| Formula | Space group | Case | Functional | Remark | Result | experiment |
|---|---|---|---|---|---|---|
| Cd3Be2SeTe4 | #119 | - | DFT-HSE06 | - | calculated smallest direct gap 1.827 eV | - |
| β-SrCN2 | - | - | DFT-r2SCAN | - | calculated smallest direct gap 4.514 eV | - |
| CsK2Br3 | #71 | under 4 GPa | evGW@r2SCAN | - | calculated smallest direct gap 8.036 eV | - |
| SrZrF6 | Fm-3m | - | DFT-r2SCAN | - | calculated smallest direct gap 7.741 eV | - |
| BiGaO2S | #99 | - | DD-PBE0 | - | calculated smallest direct gap 3.272 eV | - |
| HfSnO4 | #65 | ε_biax = -1.5% in the (100) plane | DFT-HSE06 | - | calculated smallest direct gap 4.275 eV | - |
| TiO2-II | Pbcn | - | GLLB-SC | - | calculated smallest direct gap 4.878 eV | TiO2 (anatase, I41/amd): smallest direct gap 3.98 eV (experiment quoted from earlier work) |
| LiInAs | #164 | keeping the LiInP lattice | DFT-HSE06 | - | calculated smallest direct gap 1.163 eV | - |
| SiO2 | #141 | - | DFT-HSE06 | - | calculated smallest direct gap 9.153 eV | SiO2 (P42/mnm): optical gap 8.75 eV (single crystal, 290 K, optical absorption threshold) |
| Na3TeO3F3 | #146 | under 6 GPa | mBJ | - | calculated smallest direct gap 5.503 eV | - |
| Cu2CdGeS2Se2 | #42 | ε_biax = -1.2% in the (001) plane | CAM-B3LYP | - | calculated smallest direct gap 3.908 eV; energy relative to the unstrained cell 1.779 meV/atom; mean in-plane stress, positive in tension -1.089 GPa | - |
| Sc2In2Ga3N7 | #160 | keeping the Sc2In2Al3N7 lattice | DFT-HSE06 | - | calculated smallest direct gap 2.235 eV | - |
| SrBiAsO6 | #149 | - | DD-r2SCANH | - | calculated smallest direct gap 4.420 eV | - |
| CdZn2S2Se | Cmc21 | - | M06 | - | calculated smallest direct gap 3.170 eV | - |
| ordered MgSe0.2Te0.8 | #119 | ε_biax = -2% in the (001) plane | DFT-PBEsol | - | calculated smallest direct gap 2.104 eV | - |
| YTeBr | #59 | ε_biax = +2% in the (001) plane | SOGGA11 | - | calculated smallest direct gap 1.984 eV | - |
| Al5N2P3 | #160 | -0.8% uniaxial deformation along [11-20] | HISS | - | calculated smallest direct gap 1.088 eV; energy relative to the unstrained cell 0.518 meV/atom; uniaxial stress, positive in tension -1.315 GPa | - |
| YSc6AlN8 | #65 | - | BEEF-vdW | - | calculated smallest direct gap 0.215 eV | - |
| HfTi2Os3Al6 | Imm2 | - | PBEsol0 | doubtful | calculated smallest direct gap 1.244 eV | - |
| ordered Ge1.5Sn0.5O3 | #148 | - | DFT-PBEsol | - | calculated smallest direct gap 1.649 eV | - |
| ZnScGaSe3Te | P1 | - | DFT-HSE06 | - | calculated smallest direct gap 2.783 eV | - |
| In2Al3PAs4 | #119 | +3.6% shear deformation between [001] and [100] | DFT-HSE06 | - | calculated smallest direct gap 1.728 eV | - |
| Ba2Sr2P2O | #139 | (001) plane strained biaxially by +2%, remaining dimensions unchanged | evGW0@r2SCAN | - | calculated smallest direct gap 1.542 eV | - |
| ordered Sn0.5Si0.5O2 | #65 | +4.5% shear deformation between [001] and [010] | r2SCANh | - | calculated smallest direct gap 3.914 eV | - |
| Lu3AuO6 | #2 | - | DFT-HSE06 | - | calculated smallest direct gap 3.731 eV | - |
| Ga2O3 | #194 | - | SCAN+rVV10 | - | calculated smallest direct gap 2.744 eV | Ga2O3 (β, monoclinic, C2/m): smallest direct gap 4.76 eV |
| ordered Mg0.25Hg0.75Se | #215 | - | evGW0@r2SCAN | - | calculated smallest direct gap 0.538 eV | - |
| Sb3InSe2S2Te2 | #8 | keeping the Sb3GaSe2S2Te2 lattice | HSE06+D3(BJ) | - | calculated smallest direct gap 0.905 eV | - |
| MgAl2O4 spinel | #227 | ε_biax = -1% in the (110) plane | DSH | - | calculated smallest direct gap 9.128 eV | - |
| ordered SnS0.5Se1.5 | #164 | keeping the Pt2SSe3 lattice | DFT-HSE06 | - | calculated smallest direct gap 0.955 eV | - |
| 2H delafossite CuAlO2 | - | -1.5% uniaxial deformation along [1-100] | DFT (LDA) | - | calculated smallest direct gap 2.502 eV | - |
| Cu2ZnSiS4 | Pmn21 | +2.25% uniaxial strain along [001] | GW (G₀W₀@r2SCAN) | - | calculated smallest direct gap 2.212 eV | unstrained Cu2ZnSiS4 (wurtz-stannite, Pmn21): smallest direct gap 3.48 eV (single crystal, E parallel to c, extrapolated to 0 K, piezoreflectance) |